PBE predicts that Nb in Im-3m has a V/N of 18.2 Å3/atom. In the lab, Nb (Im-3m) shows a volume of 17.98 Å³/atom (diffraction). PBE+D3(BJ) predicts that ordered InTe$_{0.5}$Se$_{0.5}$ in Cm ([100] axis strained uniaxially by -1.6%) has a V/N of 32.1 Å3/atom. SevenNet-0 (machine-learned potential) predicts that GaAs has a V/N of 23.8 Å3/atom. Experiment gives it a volume of 22.59 Å³/atom (diffraction). MACE-MPA-0 (machine-learned potential) gives Na$_{2}$Si$_{2}$O$_{5}$ in Ccc2 (biaxially strained by -0.5% in the (001) plane) a V/N of 14.1 Å3/atom. As measured, unstrained Na2Si2O5 (P21/c) has a volume of 13.09 Å³/atom (diffraction). PBE+D3(BJ) predicts that SbB$_{7}$P$_{8}$ in P-6m2 has a V/N of 16.0 Å3/atom. MEAM (force field) predicts that Cu$_{4}$Ni$_{3}$ in C2/m ([010] axis strained uniaxially by +1.5%) has a V/N of 11.5 Å3/atom. r2SCAN gives In$_{3}$PAs$_{2}$ in C2 (ordering with C2 symmetry, 50% of pairs unlike) a V/N of 27.5 Å3/atom. MACE-MPA-0 (machine-learned potential) predicts that NbO in Pm-3m (biaxially strained by -1% in the (001) plane) has a V/N of 12.6 Å3/atom. Measurements on unstrained NbO (Pm-3m) find a volume of 12.44 Å³/atom (diffraction). LDA gives ordered Sc$_{2}$Se$_{1.5}$Te$_{1.5}$ in P2/m a V/N of 25.4 Å3/atom. SevenNet-0 (machine-learned potential) gives NiAs-type BiPt a V/N of 23.7 Å3/atom. Experiment gives it a volume of 22.13 Å³/atom (diffraction). r2SCAN gives PtCs$_{2}$I$_{3}$F$_{3}$ in Fmm2 a V/N of 34.3 Å3/atom. r2SCAN predicts that ordered GeZr$_{0.5}$Ti$_{0.5}$O$_{4}$ in P2 has a V/N of 11.6 Å3/atom.